First-principles data

1. ZrCr6Ge6 [P6/mmm]: PET-OMat-S (machine-learned potential) volume 14.1 Å³ per atom
2. Sb2TeSe2 [C2/m]: rev-vdW-DF2 volume 29.0 Å³ per atom; vs measured: Sb2TeSe2 (R3m): volume = 28.79 Å³/atom (diffraction)
3. BaSrAgSb [F-43m]: vdW-DF2 volume 36.7 Å³ per atom
4. Sb2SeTe2 [C2/m]: r2SCAN+D3(BJ) volume 30.9 Å³ per atom; vs measured: Sb2SeTe2 (R-3m): volume = 30.32 Å³/atom (302 K, diffraction)
5. Y2ScN3 [Immm]: r2SCAN+SOC volume 13.6 Å³ per atom
6. Ca2AlGa7 [C222]: PET-MAD-S 1.6 (machine-learned potential) volume 19.9 Å³ per atom
7. ordered Sr0.5Ca0.5PdO3 [Amm2]: MS2 volume 11.8 Å³ per atom
8. ScHf2Zn9 [C2/m]: SevenNet-0 (machine-learned potential) volume 16.5 Å³ per atom
9. BaSr2FeSn2O9 [P-3m1]: r²SCAN volume 13.0 Å³ per atom
10. Sr4ZnIn3 [P4/mmm]: GGA-PBEsol volume 31.1 Å³ per atom
11. SrLaZn2Si2 [P-3m1]: WC volume 22.6 Å³ per atom
12. Rb2KCu3As2 [R-3m]: r²SCAN volume 26.6 Å³ per atom